When Hf3FeGa3Ge2 (space group No. 189) is calculated with DFT-r2SCAN, the average volume per atom is 17 Å^3/atom. When MnTi2O5 (space group C2/c) is calculated with r2SCAN+U, the average volume per atom is 11 Å^3/atom. We ran r2SCAN+rVV10 on BSF (space group No. 38) and found that its average volume per atom is 17 Å^3/atom. When TiTa4Mo (space group C2/m) is calculated with DFT-r2SCAN, the average volume per atom is 17 Å^3/atom. We ran DFT-r2SCAN on Ag2GeF7 (space group No. 15) and found that its average volume per atom is 16 Å^3/atom. We ran r2SCAN+rVV10 on In2TeSe (space group No. 99) and found that its average volume per atom is 28 Å^3/atom. When Zr5MnSb3 (space group No. 189) is calculated with DFT-r2SCAN, the average volume per atom is 21 Å^3/atom. We ran DFT-r2SCAN on BaPdPtO6 (space group No. 149) and found that its average volume per atom is 15 Å^3/atom. We ran DFT-r2SCAN on La9MgIn2 (space group No. 123) and found that its average volume per atom is 33 Å^3/atom. We ran DFT-r2SCAN on Sr2MgGa2 (space group No. 12) and found that its average volume per atom is 29 Å^3/atom. We ran DFT-r2SCAN on AuZn8Ga2 (space group No. 12) and found that its average volume per atom is 16 Å^3/atom. When NbPt7 (space group C2/m) is calculated with DFT-r2SCAN, the average volume per atom is 15 Å^3/atom. When Sc6BBi2 (space group No. 225) is calculated with DFT-r2SCAN, the average volume per atom is 22 Å^3/atom. When RbUOSe2 (space group No. 11) is calculated with r2SCAN+rVV10, the average volume per atom is 29 Å^3/atom. When La4Zn2Al (space group No. 166) is calculated with DFT-r2SCAN, the average volume per atom is 29 Å^3/atom. We ran r2SCAN+U on Ca8Mg5Fe2Si16O48 (space group No. 5) and found that its average volume per atom is 11 Å^3/atom. When SrEuH2Br2 (space group P4mm) is calculated with DFT-r2SCAN, the average volume per atom is 21 Å^3/atom. We ran r2SCAN+U on Rb2PuO2F4 (space group No. 12) and found that its average volume per atom is 18 Å^3/atom. When CaYMg17 (space group No. 160) is calculated with DFT-r2SCAN, the average volume per atom is 24 Å^3/atom. We ran r2SCAN+rVV10 on trigonal Se and found that its average volume per atom is 27 Å^3/atom. Experiment gives Se (P3121) a volume of 27.10 Å³/atom (diffraction). When KTiBr3 (space group No. 1) is calculated with r2SCAN+U+rVV10, the average volume per atom is 30 Å^3/atom. We ran DFT-r2SCAN on V6W5Cr (space group No. 71) and found that its average volume per atom is 14 Å^3/atom. When NaBaPO4 (space group No. 156) is calculated with DFT-r2SCAN, the average volume per atom is 14 Å^3/atom. When Hf3Zr3Sn2 (space group No. 47) is calculated with DFT-r2SCAN, the average volume per atom is 22 Å^3/atom.